DFT results

crystal; space group; case; lab value; method; remark; E_f [eV atom⁻¹]
tetragonal Ge2ZrHfO6; P4/mmm, no. 123; -; -; GGA-PBE; -; -2.06
cubic Ta4CN3; Pm-3m, no. 221; -; -; r²SCAN; -; -0.92
TaMoSe3S; P3m1; -; -; PET-OMat-S (machine-learned potential); doubtful: it includes the strain energy of another functional's geometry; -0.74
orthorhombic Zr3VTi4Si8; Pmm2, no. 25; -; -; GGA-PBE; -; -0.47
orthorhombic ZnZrN2; Ima2, no. 46; -; -; GGA-PBE; doubtful: it includes the strain energy of another functional's geometry; -0.58
trigonal PbSiCSn; P3m1, no. 156; -; -; GGA-PBE; -; 0.78
cubic HfNiSi; F-43m, no. 216; -; -; r²SCAN; -; -0.86
tetragonal ordered Sn0.5Ge0.5Se; P4/mmm, no. 123; -; -; GGA-PBEsol; -; -0.31
hexagonal boron phosphide; P-6m2, no. 187; -; BP (cubic, F-43m): formation enthalpy = -29 kcal/mol (295 K, from violet phosphorus); rSCAN; doubtful: it includes the strain energy of another functional's geometry; 0.98
SnP5; -; 2D slab; -; GGA-PBEsol; -; 0.46
rhombohedral Mg2GeSiO6; R3, no. 146; -; -; DFT-LDA; doubtful: it includes the strain energy of another functional's geometry; -2.86
tetragonal ordered PbSe0.2Te0.8; I4/mmm, no. 139; -; -; WC; doubtful: it includes the strain energy of another functional's geometry; -0.39
LiHTa2O6; R3; -; -; SevenNet-l3i5 (machine-learned potential); -; -2.22
tetragonal RuCoAl2; P4/mmm, no. 123; -; -; MACE-MPA-0 (machine-learned potential); -; -0.63
rhombohedral MgRuP2; R3m, no. 160; -; -; GGA-PBE; -; -0.12
tetragonal NiMnSb; I-4m2, no. 119; -; -; GGA-PBEsol; not the ground state; -0.10
cubic K3LuI6; Fm-3m, no. 225; -; -; PET-OMat-S (machine-learned potential); -; -1.49
Cu3AsS4; Pmn21; -; formation enthalpy = -172.2 kJ/mol (powder, 298 K, EMF); DFT-LDA; -; -0.32
rhombohedral Zr3Si3N8; R3, no. 146; -; -; RPBE; doubtful: it includes the strain energy of another functional's geometry; -0.87
TaNbN2; C2; -; -; DFT-LDA; doubtful: it includes the strain energy of another functional's geometry; -1.56
trigonal Ta2Zr4CN5; P3m1, no. 156; -; -; PET-OMat-S (machine-learned potential); -; -1.13
K2SeBr6; Fm-3m; -; -; GGA-PBE; doubtful: it includes the strain energy of another functional's geometry; -0.98
Ir2ZnB2; I4/mmm; -; -; AM05; doubtful: it includes the strain energy of another functional's geometry; -0.31
orthorhombic RuWO5; Amm2, no. 38; -; -; GGA-PBE; doubtful: it includes the strain energy of another functional's geometry; -1.56
monoclinic KNaCoF5; C2/m, no. 12; -; -; PBE+U; -; -2.65
monoclinic As4Sb2STe8; C2/m, no. 12; -; -; DFT-LDA; doubtful: it includes the strain energy of another functional's geometry; -0.05
orthorhombic PdAuSn8; C222, no. 21; -; -; TPSS; doubtful: it includes the strain energy of another functional's geometry; -0.22
trigonal Ga5InAs6; P3m1, no. 156; -; -; PET-MAD-S 1.6 (machine-learned potential); -; -0.42
rhombohedral Rb2BiPb3; R-3m, no. 166; -; -; GGA-PBEsol; -; -0.23
hexagonal ordered W0.5Mo0.5Te2; P-6m2, no. 187; -; -; PET-OMat-S+D3(BJ) (machine-learned potential); -; -0.18
orthorhombic AuCuSn8; C222, no. 21; -; -; r²SCAN; doubtful: it includes the strain energy of another functional's geometry; 0.09
Hf2ZrGe3N8; P1; -; -; GGA-PBEsol; doubtful; -0.72